When indium monotelluride (InTe) in R3m is calculated with HSE06@PBE, the theoretical smallest direct gap is 0.655 eV. In experiments on InTe (I4/mcm), the band gap is 0.22 eV (polycrystal, optical absorption).
When 14H-silicon carbide (+1% biaxial strain in the (10-10) plane) is calculated with GFN1-xTB (tight binding), the theoretical smallest direct gap is 2.879 eV. Measurements on unstrained SiC (3C, F-43m) find a smallest direct gap of 6.0 eV (298 K).
When a freestanding sheet of BiSbTe3 is calculated with DFT-PBE, the theoretical smallest direct gap is 1.038 eV.
When ordered Sn0.2Si0.8C in I-4m2 (+3.6% shear strain between [100] and [001]) is calculated with DFT-PBE, the theoretical smallest direct gap is 1.219 eV.
We ran DFT-PBE on Li16Sb2N8O in R-3 (at 9 GPa) and found that its theoretical smallest direct gap is 2.787 eV.
When antiperovskite Ca3NBi in Pm-3m is calculated with PBE0@PBE, the theoretical smallest direct gap is 1.919 eV.
When SiC3 in Imm2 (+2% uniaxial strain along [100]) is calculated with HSE06@PBE, the theoretical smallest direct gap is 2.245 eV.
We ran r2SCAN+rVV10 on PtHfSe4 in P2/m and found that its theoretical smallest direct gap is 0.667 eV.
When a sheet of HfPtSe2Te2 is calculated with DFT-HSE06, the theoretical smallest direct gap is 1.200 eV.
We ran vdW-DF-cx+U on ordered Cd0.5Zn0.5O in R3m and found that its theoretical smallest direct gap is 0.223 eV.
We ran DFT (LDA) on SnGeSiN4 in Pm and found that its theoretical smallest direct gap is 1.513 eV.
We ran PBE0@PBE on Pb2Si3C5 in Cm and found that its theoretical smallest direct gap is 2.491 eV.